First-principles data

## cubic FePt [Pm-3m], same cell size and shape as FeCo
EAM (force field) results
remark: without LO-TO splitting
top optical phonon: 276 cm-1

## tetragonal HfO<sub>4</sub>Ti [P-4m2], same cell size and shape as HfSnO<sub>4</sub>
SevenNet-0 (machine-learned potential) results
remark: without LO-TO splitting
top optical phonon: 606 cm-1

## tetragonal AsIn<sub>3</sub>Sb<sub>2</sub> [I-4m2]
PBE results
remark: without LO-TO splitting
top optical phonon: 186 cm-1

## orthorhombic GaPSbY [Pmm2]
PET-OMAD-S (machine-learned potential) results
remark: without LO-TO splitting
top optical phonon: 301 cm-1

## PtS<sub>4</sub>Ta, two-dimensional crystal
r²SCAN results
remark: without LO-TO splitting
top optical phonon: 338 cm-1

## rhombohedral CoLa<sub>2</sub>MnO<sub>6</sub> [R-3]
PET-OMat-S (machine-learned potential) results
remark: without LO-TO splitting
top optical phonon: 613 cm-1
measured: CoLa2MnO6 (P21/c): highest zone-centre phonon = 646 cm⁻¹ (polycrystal, 300 K, Raman)

## InSbSeTe2, sheet, +3% biaxial strain in its plane
PET-MAD-S 1.6+D3(BJ) (machine-learned potential) results
remark: without LO-TO splitting
top optical phonon: 174 cm-1

## monoclinic Mo<sub>3</sub>Si<sub>5</sub>Ti<sub>3</sub> [Cm]
PET-OMat-S (machine-learned potential) results
remark: doubtful: it relaxed to a cell whose proportions differ from the given one's by over 8%; without LO-TO splitting
top optical phonon: 494 cm-1

## rock-salt SbSc, uniaxially strained by +2% along [001], zero transverse strain
SevenNet-0 (machine-learned potential) results
remark: without LO-TO splitting
top optical phonon: 134 cm-1

## I<sub>2</sub>Pb, two-dimensional crystal
PBE results
remark: without LO-TO splitting
top optical phonon: 115 cm-1

## CaCuOSe [Cmcm]
MACE-MPA-0 (machine-learned potential) results
remark: doubtful: it relaxed to a cell whose proportions differ from the given one's by over 8%; without LO-TO splitting
top optical phonon: 471 cm-1

## hexagonal close-packed Re, uniaxial [1-100] strain of +1.6%
PBEsol results
remark: without LO-TO splitting
top optical phonon: 116 cm-1

## monoclinic HfPtS<sub>4</sub> [P2/m]
LDA results
remark: without LO-TO splitting
top optical phonon: 356 cm-1

## rhombohedral CoMnNb<sub>2</sub>Sb<sub>2</sub> [R3m]
SevenNet-0 (machine-learned potential) results
remark: without LO-TO splitting
top optical phonon: 229 cm-1

## tetragonal Cd<sub>2</sub>SeTe [P-4m2]
PBEsol results
remark: without LO-TO splitting
top optical phonon: 169 cm-1

## graphite (C) [P6<sub>3</sub>/mmc]
GFN1-xTB (tight binding) results
remark: without LO-TO splitting
top optical phonon: 1505 cm-1
measured: highest zone-centre phonon = 1588 cm⁻¹ (hexagonal graphite, 298 K, E1u mode, infrared-active, infrared reflectance)

## tetragonal Rh<sub>2</sub>Si<sub>2</sub>Y [I4/mmm]
r²SCAN results
remark: without LO-TO splitting
top optical phonon: 443 cm-1

## tetragonal AlGaN<sub>2</sub> [P4/mmm], uniaxial [110] strain of +0.5%
PBE+D3(BJ) results
remark: without LO-TO splitting
top optical phonon: 651 cm-1

## rhombohedral Bi<sub>2</sub>FeO<sub>6</sub>Sc [R3], uniaxial [0001] strain of +1.5%
PET-OMat-S (machine-learned potential) results
remark: not the ground state; without LO-TO splitting
top optical phonon: 626 cm-1

## monoclinic ClNaO<sub>3</sub> [P2<sub>1</sub>/m]
SevenNet-l3i5 (machine-learned potential) results
remark: doubtful: it relaxed to a cell whose proportions differ from the given one's by over 8%; without LO-TO splitting
top optical phonon: 975 cm-1
measured: ClNaO3 (P213): highest zone-centre phonon = 984 cm⁻¹ (Raman)

## TaZr2Si3C6 [P3m1]
PET-MAD-S 1.6 (machine-learned potential) results
remark: without LO-TO splitting
top optical phonon: 843 cm-1

## tetragonal ClCsKNO<sub>8</sub> [I-4m2]
SevenNet-0 (machine-learned potential) results
remark: without LO-TO splitting
top optical phonon: 988 cm-1

## LaAgO2 [R-3m], -2% uniaxial strain along [0001]
PBEsol results
remark: without LO-TO splitting
top optical phonon: 597 cm-1

## rhombohedral B<sub>2</sub>N<sub>7</sub>Sc<sub>5</sub> [R3m]
PET-OMat-S (machine-learned potential) results
remark: without LO-TO splitting
top optical phonon: 1088 cm-1